{"formula": "U2MgCaO8", "sg": "C2/m", "xc": "PBEsol, Reuss's bound at 300 K", "PBEsol-calculated K_Reuss at 300 K [GPa]": 102}
{"formula": "MnCo2", "sg": "P-3m1", "xc": "DFT (r2SCAN)", "cell volume per atom [Å3/atom]": 11.8}
{"formula": "PdGeS", "sg": "Pmn21", "xc": "r2SCAN+rVV10", "net magnetic moment μ [μB/atom]": 0.00}
{"formula": "AlCsTe3", "sg": "P21/c", "xc": "hybrid DFT (HSE06)", "theoretical band-gap energy [eV]": 2.04}
{"formula": "MnCdSe2", "sg": "Pna21", "xc": "r2SCAN+rVV10", "ρ [g/cc]": 5.11, "signed distance to the hull of all other phases (positive above) [meV/atom]": 12, "cohesive energy (E_coh) [eV per atom]": 3.36}
{"formula": "MnMgCs2F6", "sg": "Fm-3m", "xc": "r2SCAN+U", "ρ [g/cc]": 4.94, "signed distance to the hull of all other phases (positive above) [meV/atom]": 23}
{"formula": "ScTaCo2Sb2", "sg": "R3m", "xc": "DFT (PBE)", "theoretical direct band gap [eV]": 1.21}
{"formula": "SnCrRh2", "sg": "Fm-3m", "xc": "DFT (r2SCAN)", "modulus of rigidity [GPa]": 59, "modulus of elasticity in tension [GPa]": 159}
{"formula": "Pb2K2TeSe2", "sg": "C2/c", "xc": "DFT (PBEsol)", "enthalpy of formation [eV per atom]": -0.69}
{"formula": "YbFe4Ge2", "sg": "P42/mnm", "xc": "DFT (r2SCAN)", "cell volume per atom [Å3/atom]": 15.2, "expt.": "volume = 14.47 Å³/atom (diffraction)"}
{"formula": "PdNi", "sg": "I41/amd", "xc": "DFT (r2SCAN)", "cell volume per atom [Å3/atom]": 12.9}
{"formula": "MgPbGe2O6", "sg": "R-3", "xc": "r2SCAN+rVV10", "modulus of rigidity [GPa]": 45, "modulus of elasticity in tension [GPa]": 110}